Simulation summary

Ti2Nb2Zn in I4/mmm, no. 139, spin-orbit: if heavy by isotropic Eliashberg theory in r2SCAN => superconducting critical temperature T_c from the isotropic Eliashberg equations 6.4 K
ZrNbCN in P4/mmm, no. 123, spin-orbit: if heavy by isotropic Eliashberg theory in r2SCAN => superconducting critical temperature T_c from the isotropic Eliashberg equations 12.7 K
Li4RhAu6Si6 in Im-3m, no. 229, spin-orbit: if heavy by Eliashberg theory (on r2SCAN's linear response, with PBEsol's spin-orbit correction) => superconducting critical temperature T_c from the isotropic Eliashberg equations 0.0 K, anisotropic Eliashberg Tc with the r2SCAN functional (incl. SOC correction, if any) 0.0 K, λ_ep 0.32, logarithmic average phonon frequency ω_log in r2SCAN, including any spin-orbit correction 15.0 meV, linear specific heat coefficient γ_el (r2SCAN, incl. any SOC correction) 11.68 mJ/(mol K²), product λ⟨ω²⟩ of EPC constant and mean square phonon frequency in r2SCAN, with any SOC correction 148 meV²
TmGaSi in I41md, no. 109 by isotropic Eliashberg theory in r2SCAN => superconducting critical temperature T_c from the isotropic Eliashberg equations 0.0 K
Zr2Nb2Zn in I4/mmm, spin-orbit: if heavy by isotropic Eliashberg theory in r2SCAN => superconducting critical temperature T_c from the isotropic Eliashberg equations 9.5 K
Zr5O2 in C2/c, no. 15 by isotropic Eliashberg theory in r2SCAN => superconducting critical temperature T_c from the isotropic Eliashberg equations 0.0 K
MoB4 in R-3m, no. 166, spin-orbit: if heavy by isotropic Eliashberg theory in r2SCAN => superconducting critical temperature T_c from the isotropic Eliashberg equations 0.0 K
LiCu2 in Fd-3m, spin-orbit: if heavy by isotropic Eliashberg theory in r2SCAN => superconducting critical temperature T_c from the isotropic Eliashberg equations 0.0 K
Nb2BN in Cmcm, no. 63, spin-orbit: if heavy by isotropic Eliashberg theory in r2SCAN => superconducting critical temperature T_c from the isotropic Eliashberg equations 3.4 K
YPd2Sn in Fm-3m, no. 225 by isotropic Eliashberg theory in PBEsol => superconducting critical temperature T_c from the isotropic Eliashberg equations 5.1 K [experiment: superconducting temperature = 4.9 K]
Li3BO in R-3m, no. 166, spin-orbit: if heavy by isotropic Eliashberg theory in r2SCAN => superconducting critical temperature T_c from the isotropic Eliashberg equations 8.3 K
BeNbTe in Cmcm, no. 63 by isotropic Eliashberg theory in PBEsol => superconducting critical temperature T_c from the isotropic Eliashberg equations 9.4 K
Sr4CdSi7 in C2, no. 5 by isotropic Eliashberg theory in r2SCAN => superconducting critical temperature T_c from the isotropic Eliashberg equations 0.7 K
YC in C2/m, no. 12 by isotropic Eliashberg theory in r2SCAN => superconducting critical temperature T_c from the isotropic Eliashberg equations 1.4 K
Mo4Ge3Si in R3, no. 146, spin-orbit: if heavy by isotropic Eliashberg theory in r2SCAN => superconducting critical temperature T_c from the isotropic Eliashberg equations 9.8 K
PdV2S6 in C2/m, no. 12, spin-orbit: if heavy by isotropic Eliashberg theory in r2SCAN => superconducting critical temperature T_c from the isotropic Eliashberg equations 0.0 K
BaAl3 in Cmcm, spin-orbit: if heavy by isotropic Eliashberg theory in r2SCAN => superconducting critical temperature T_c from the isotropic Eliashberg equations 0.7 K
LaFeSi3 in I4mm, no. 107 by isotropic Eliashberg theory in r2SCAN => superconducting critical temperature T_c from the isotropic Eliashberg equations 0.1 K
LiCu2Si in Fm-3m, no. 225 by isotropic Eliashberg theory in PBEsol => superconducting critical temperature T_c from the isotropic Eliashberg equations 0.0 K
BeB2 in P63mc by isotropic Eliashberg theory in r2SCAN => superconducting critical temperature T_c from the isotropic Eliashberg equations 1.0 K
Zr8N7 in P4/mmm, no. 123 by isotropic Eliashberg theory in r2SCAN => superconducting critical temperature T_c from the isotropic Eliashberg equations 5.9 K
Sc4CON2 in P4/mmm, no. 123, spin-orbit: if heavy by isotropic Eliashberg theory in r2SCAN => superconducting critical temperature T_c from the isotropic Eliashberg equations 0.0 K
La2YMg2 in R-3m, spin-orbit: if heavy by isotropic Eliashberg theory in r2SCAN => superconducting critical temperature T_c from the isotropic Eliashberg equations 0.8 K
ScMo2B4P in P-6m2, spin-orbit: if heavy by isotropic Eliashberg theory in r2SCAN => superconducting critical temperature T_c from the isotropic Eliashberg equations 7.7 K